First-principles data

formula  space group  case  method  remark  result  measured
Ba2GeTe5  Cm  neutral Te interstitial, 32-atom cell  r²SCAN  -  density of states N(E) averaged over approximately EF ± 0.4 eV 0.168 states/eV per atom  -
Co₃Si  No. 194  Mg replacing Co, site fraction 1/18  PBEsol  -  ΔE_sub 1.09 eV  -
Sr₂LaAg₆(101̄0) surface  No. 191  21.3 Å thick  HISS  doubtful  density of states N(E) averaged over approximately EF ± 0.2 eV 0.418 states/eV per atom  -
SnSeTe(010) surface  No. 62  6.0 Å thick  WC  -  ionization energy 4.89 eV  -
Ca₂RhPd₃Ge₄  No. 115  neutral vacant Pd site (4-fold site), calculated in a cell of 40 atoms  r²SCAN  -  density of states N(E) averaged over approximately EF ± 0.4 eV 0.427 states/eV per atom  -
CaGa₂P₂O₇  No. 155  -  HSE06+BSE  -  binding energy Eb of the lowest-energy direct exciton 0.823 eV; energy of the first bright exciton 4.150 eV; BSE refractive index at 589 nm 1.858  -
ScTe₃  No. 63  nanosheet, 2-layer stack  rVV10  -  computed VBM–CBM gap 0.00 eV  -
Pt₃Pd₂Ga(010) surface  No. 12  8.4 Å thick  HISS  -  computed VBM–CBM gap 0.00 eV  -
Zr2Al2Si2C5  R-3m  O substituting for C (4-fold site), 1 in 15  HSE06  -  ΔE_sub -2.36 eV  -
vanadium monoboride  No. 11  -  MACE-MPA-0 (machine-learned potential)  -  V/N 9.2 Å³ per atom  VB (Cmcm): volume 9.16 Å³/atom (295 K, diffraction)
Ba₂HfS₂Se₂(001) surface  No. 139  16.2 Å thick  PBEsol  -  computed smallest valence-to-conduction band gap at the same k-point 0.564 eV  -
CsZn₄P₂As  No. 123  neutral vacant As site, supercell size: 32 atoms, reference: pure elements  LDA  doubtful: it includes the strain energy of another functional's geometry  formation energy 1.83 eV  -
Cs₂RbFeF₆  No. 225  Co replacing Fe, site fraction 1/4  PBEsol  -  unit-cell parameter a 9.176 angstrom; mean distance between the dopant and its 6 nearest neighbours 1.929 angstrom; change in average atomic volume -0.274 %  -
Ag3PSe4  Pmn21  Sb substituting for Se (site 1 of 3), 1 in 16  r2SCAN+rVV10  doubtful: it includes the strain energy of another functional's geometry  ΔE_sub 1.14 eV  -
InCrO3  Pnma  -  r²SCAN  not the ground state  heat of formation -2.09 eV atom⁻¹  -
RuPt₅  No. 123  -  HSE12  -  computed VBM–CBM gap 0.00 eV  -
HfTi2Te6  -  V substituting for Ti in a sheet, 1 in 8  HSEsol  doubtful  work function Φ 5.14 eV  -
Sr₂Pt₃AgSn₄  No. 115  Pd replacing Pt (4-fold site), site fraction 1/12  HISS  -  density of states N(E) averaged over approximately EF ± 0.4 eV 0.351 states/eV per atom  -
LaScRhSi₂  No. 119  neutral vacant Rh site, calculated in a cell of 25 atoms  r²SCAN  -  density of states N(E) averaged over approximately EF ± 0.4 eV 0.414 states/eV per atom  -
HfPtPb  -  (110)-cut slab, approx. thickness 11 Å, Sn instead of the outermost Pb  HSE06  -  computed VBM–CBM gap 0.00 eV  -
Ga₇As₄Sb₃  No. 8  neutral vacant Sb site (site 3 of 3), supercell size: 28 atoms, reference: pure elements  HSE06  doubtful: it includes the strain energy of another functional's geometry  formation energy 3.13 eV  -
Rb₂CaThSe₄  No. 10  La replacing Th, site fraction 1/4  mBEEF  doubtful: it includes the strain energy of another functional's geometry  ΔE_sub 1.16 eV  -
ZrTaNb2  P4/mmm  neutral Zr-on-Ta antisite, 32-atom cell, from the pure elements  HSE06  doubtful: it includes the strain energy of another functional's geometry  formation energy 0.38 eV  -
argutite (germanium(IV) oxide)  -  Se replacing Ge, 6.25% Se-doped  HISS  -  computed maximum bandgap in the neighbourhood of the Fermi energy 3.943 eV; computed energy gap between occupied and unoccupied states 3.943 eV  undoped GeO2 (rutile, P42/mnm): band gap 4.68 eV (10 K, optical absorption)
Ti₆Ru₇Al₁₆  No. 225  -  WC  -  density of states N(E) averaged over approximately EF ± 0.4 eV 0.762 states/eV per atom  -
GdRu₂B₂(001) surface  No. 70  4.9 Å thick  HSE06  -  computed VBM–CBM gap 0.00 eV  -
TaMoS₂Se₂  No. 26  neutral Ta-on-Mo antisite, calculated in a cell of 24 atoms  N12  -  density of states N(E) averaged over approximately EF ± 0.4 eV 0.538 states/eV per atom  -
La₄AsTe₇  No. 115  neutral native As interstitial, calculated in a cell of 24 atoms  r²SCAN  doubtful: the cell's symmetry or starting geometry may have kept it from a lower structure  largest atomic shift in the host crystal 0.335 angstrom  -
Hf3Cu4Si4  C2/m  neutral H interstitial, 33-atom cell, from the pure elements  PBEsol  -  formation energy 0.48 eV  -
NbV₃O₁₀  No. 1  -  r²SCAN  -  electron effective mass 1.85 m_e  -
BaSr₂Fe₂O₆(101) surface  No. 139  3.8 Å thick  r²SCAN  not the ground state  CBM depth below vacuum 2.69 eV  -
MnPdGa₂(110) surface  No. 123  5.9 Å thick  r²SCAN  -  density of states N(E) averaged over approximately EF ± 0.2 eV 0.524 states/eV per atom; spin polarization ratio near the Fermi energy -30.92 %; maximum spin magnetic moment on a single atom 3.716 Bohr magnetons  -